Calculated properties

WC-type niobium(III) nitride | r2SCAN+SOC | mean density of states in a window of roughly ±0.4 eV centred on E_F 0.121 states/eV per atom
Sc2AgGa2 [P4/mbm] | DFT-LDA | mean density of states in a window of roughly ±0.2 eV centred on E_F 0.681 states/eV per atom
(001)-oriented Zr3Au2Zn4 surface [C2/m], 7.0 Å thick film | HISS | calculated energy band gap 0.00 eV
TiNbGaC [P-6m2], Hf atom occupying a Nb lattice site, 1/8 substitution | r2SCAN+SOC (remark: doubtful: it includes the strain energy of another functional's geometry) | substitutional energy -0.27 eV
RuIr3 [P-6m2], Pt atom occupying an Ir lattice site (next to 12 Ir), 1/27 substitution | GGA-PBEsol | mean density of states in a window of roughly ±0.4 eV centred on E_F 1.015 states/eV per atom
(110)-oriented Pt3AuZn2 surface [P4/mmm], 10.1 Å thick film | TASK (remark: doubtful) | mean density of states in a window of roughly ±0.2 eV centred on E_F 0.274 states/eV per atom
TiTaNb2Co12 [R3m], neutral antisite Co on the Nb sublattice (site 2 of 2), 48 atoms per supercell | r2SCAN meta-GGA | mean density of states in a window of roughly ±0.4 eV centred on E_F 0.692 states/eV per atom | degree of spin polarisation around E_F -77.45 % | net spin magnetisation per cell 30.45 Bohr magnetons | largest on-site spin moment 2.064 Bohr magnetons
Ca2Rh [Fm-3m], (111) surface, 3.9 Å film | optB86b-vdW (remark: doubtful: it includes the strain energy of another functional's geometry) | specific surface energy 0.69 J m⁻²
K3Cl2I [P-3m1] | MACE-MPA-0+D3(BJ) (machine-learned potential) (remark: without LO-TO splitting) | highest Γ-point phonon frequency 181 cm^-1
Ru2IrO6, (0001) thin film, t_film ≈ 8 Å, surface ∥ parent {111}_cubic | HSE06 hybrid DFT | E_vac − E_F 5.54 eV
Ga3PAs2 [Pm] | r2SCAN meta-GGA | cell volume per atom 21.9 Å3/atom
Zr3Ni8Al [Cm] | r2SCAN meta-GGA | cell parameter a 8.362 Å | cell parameter along the b axis 4.829 Å | c lattice constant 8.371 Å
wurtzite indium monoarsenide [P6_3mc], Lu atom occupying an In lattice site, 1/18 substitution | CAM-B3LYP | calculated maximum gap around the Fermi energy 2.700 eV | calculated energy separation between the highest filled and lowest empty states 2.700 eV [experimental value: InAs (wurtzite, P63mc): band gap = 0.48 eV (nanostructure, 10 K, polarized photocurrent spectroscopy)]
TiPd2Au4 [C2/m] | BLYP | mean density of states in a window of roughly ±0.2 eV centred on E_F 0.506 states/eV per atom
CmAs, (001) thin film, thickness ca. 12 Å, Cm → Sn substitution at the outermost Cm positions | PBEsol+SOC | E_vac − E_F 5.02 eV
TaV2Ga [P4/mmm] | OFR2 | mean density of states in a window of roughly ±0.4 eV centred on E_F 0.842 states/eV per atom
Ga6AlInSe4S4 [Cm] | rev-vdW-DF2 | electron effective mass 0.15 m_e
(100)-oriented YAu surface [Cmcm], 7.4 Å thick film | HSE06 hybrid DFT | E_vac − E_F 3.20 eV
RaNa2SiS4 [I-42m] | PET-MAD-S 1.6 (machine-learned potential) | cell volume per atom 25.8 Å3/atom
Y8CTe3S3 [R-3m], neutral vacant Y site (5-fold site), 30 atoms per supercell | DFT-LDA | mean density of states in a window of roughly ±0.4 eV centred on E_F 0.480 states/eV per atom
MgHgSe2 [Pmn2_1] | r2SCAN meta-GGA | shear modulus (VRH average) 15.61 GPa | E_Hill 42.36 GPa | ν (Hill average) 0.357 | longitudinal wave speed c_L in a polycrystal 3.508 km/s | shear sound speed (polycrystalline) 1.653 km/s | elastic Debye temperature θ_D 182.8 K
(001)-oriented SrCa2Te3 surface [Immm], 13.6 Å thick film | GGA-PBEsol | calculated direct gap E_g,dir 1.331 eV
Ru2Pt3 [R-3m], Pd atom occupying a Pt lattice site (next to 12 Pt), 1/21 substitution | HSE06 hybrid DFT | mean density of states in a window of roughly ±0.4 eV centred on E_F 0.819 states/eV per atom
Cs2PdH2 [Pnnm] | r2SCAN meta-GGA | cell parameter a 6.948 Å | cell parameter along the b axis 8.512 Å | c lattice constant 5.532 Å
NaLaSe2 [R-3m] | WC | calculated energy band gap 2.10 eV
TiAl2 [P6_3/mmc], Mn atom occupying a Ti lattice site, 1/12 substitution | HSE06 hybrid DFT | degree of spin polarisation around E_F 13.51 % | net spin magnetisation per cell 2.131 Bohr magnetons | largest on-site spin moment 4.264 Bohr magnetons
MgCdHf2Ti2O10 [Cm] | HSE06 hybrid DFT | absorption edge at α = 10 μm⁻¹ 5.069 eV | R(589 nm) 11.34 % | optical constant n at 589 nm 2.015 | k at 589 nm 0.000 | optical constant n at 193 nm 2.088 | k at 193 nm 0.677
Ru4FeGa5 [P4/mmm] | r2SCAN meta-GGA | magnetic moment per atom 0.26 μB per atom
(100)-oriented Sc2ZrIn surface [I4/mmm], 13.1 Å thick film | GGA-PBEsol | specific surface energy 1.52 J m⁻²
Ni2Ga2Al [P-3m1] | r2SCAN meta-GGA | enthalpy of formation -0.51 eV/atom
Si5Ge4Sn [C2], Sb atom occupying a Sn lattice site, doped with 16.7% antimony | vdW-DF-cx (remark: doubtful: the k-mesh, or the interpolation on it, may be too coarse) | calculated maximum gap around the Fermi energy 0.283 eV
(11-20)-oriented Cd2Hg3S2Te3 surface [R3m], 4.4 Å thick film | GGA-PBEsol | calculated energy band gap 1.53 eV